Simulation summary

- ZnZr$_{2}$Mg in P4mm: r2SCAN average DOS within approximately ±0.2 eV of the Fermi level 0.709 states/eV per atom, avg. Fermi velocity v$_{F}$ 3.546 10⁵ m/s, orientationally averaged unscreened plasma frequency 3.796 eV, ab-plane unscreened plasma frequency 4.310 eV, bare c-axis plasma frequency ω$_{p}$,c 2.463 eV, ρ$_{0λ}$ averaged over transport directions 14.19 10⁻¹⁶ Ω m²
- AuPt$_{2}$Ba$_{3}$As$_{3}$ in R32: PBEsol average DOS within approximately ±0.4 eV of the Fermi level 0.457 states/eV per atom, G$_{Hill}$ 29.79 GPa, isotropic Young's modulus in the Voigt–Reuss–Hill (VRH) scheme 78.17 GPa, maximum zone-centre vibrational frequency of the computational cell 213.8 1/cm, Poisson's ratio from the Hill-averaged bulk and shear moduli 0.312, longitudinal wave speed c$_{L}$ in a polycrystal 3.523 km/s
- L12 SnNi$_{3}$: PBEsol cell volume per atom 12.4 Å3/atom [measured: volume 13.03 Å³/atom (diffraction)]
- Zn$_{4}$CdSe$_{5}$ in R3m, biaxially strained by -1.5% in the (0001) plane: r2SCAN+D3(BJ) cell volume per atom 23.0 Å3/atom